First-principles data

With GGA-PBE, we obtain for IrRuYB2 (space group F222) a volume of 14.6 Å³ per atom.
Calculations on K2MnCrS4 (space group I-4) with GGA-PBE yield a density of 2.48 g/cc and a cohesive energy of 3.60 eV atom⁻¹.
Calculations on BeIr2Si (space group Fm-3m) with r²SCAN yield a magnetic moment per atom of 0.00 μ_B/atom.
Calculations on CoNiF6 (space group C2/m) with r2SCAN+U yield a density of 4.02 g/cc and a formation energy ΔEcp relative to the most competing phases of 32 meV per atom.
With HSE, we obtain for Cs2PdICl5 (space group I4mm) a computed band gap of 1.95 eV.
Calculations on BiPO4 (space group P2_1/m) with r²SCAN yield a ΔE for O2 release of 6.18 eV per molecule and a mass of O2 liberated in step 1 per unit mass of starting material of 3.9 %.
With r²SCAN, we obtain for Sn3Zr5Sb (space group Cmcm) a computed band gap of 0.00 eV.
Calculations on FeSO3 (space group Pnma) with r2SCAN+U yield a formation energy from the elements of -1.42 eV atom⁻¹.
With r²SCAN, we obtain for Ta5GeB2 (space group I4/mcm) a magnetic moment per atom of 0.00 μ_B/atom.
Calculations on Fe3NiO6 (space group P2_1) with r2SCAN+U yield a density of 5.37 g/cc and a formation energy ΔEcp relative to the most competing phases of 64 meV per atom.
With r²SCAN, we obtain for CuOs2Hf2Sc2 (space group I4mm) a density of 11.73 g/cc, a cohesive energy of 6.30 eV atom⁻¹ and a Fermi-level density of states of 0.49 per eV per atom.
With HSE, we obtain for KSb2 (space group C2/m) a computed smallest valence-to-conduction band separation at the same k-point of 1.05 eV.
With HSE, we obtain for Cu2CaSrP2 (space group Pnnm) a volume of 19.8 Å³ per atom.
With r²SCAN, we obtain for I2O5 (space group P2_1/c) a magnetic moment per atom of 0.00 μ_B/atom.
Calculations on SbAsTe3 (space group R3c) with HSE yield a computed band gap of 1.25 eV.
Calculations on CsTl2TaO4 (space group Imm2) with HSE yield a formation energy from the elements of -1.85 eV atom⁻¹.
With r²SCAN, we obtain for FeMn3Lu2 (space group R-3m) a density of 8.82 g/cc, a formation energy ΔEcp relative to the most competing phases of 70 meV per atom, a cohesive energy of 3.87 eV atom⁻¹ and a Fermi-level density of states of 0.92 per eV per atom.
Calculations on Li2Cr2Si2O11 (space group P1) (ion: Li, by: vacancy) with the learned potential PET-MAD (on structures that it relaxed and DFT didn't) yield a MLIP energy barrier for lithium migration via the vacancy mechanism of 0.20 eV.
Calculations on ZrHf2B6 (space group P6/mmm) with r²SCAN yield a magnetic moment per atom of 0.00 μ_B/atom.
With r2SCAN+U, we obtain for CrRbCs2O4 (space group P2_1) (remark: the crystal is unstable) a ΔE for O2 release of 6.86 eV per molecule.
With r2SCAN fit to orders, mean field, we obtain for MnSrP2 (space group Amm2) (transition: Néel) a mean-field T_N from exchange constants fitted to magnetic orderings of 1658 K.
With r²SCAN, we obtain for Mo2CuO7 (space group P-1) a formation energy from the elements of -1.76 eV atom⁻¹.
With HSE, we obtain for CuSr2TeO6 (space group I4/m) a volume of 12.5 Å³ per atom. Experimentally, it has a volume of 12.49 Å³/atom (diffraction).
Calculations on Pr3Au5In (space group P63/mcm) with r²SCAN yield an incompressibility of 83 GPa.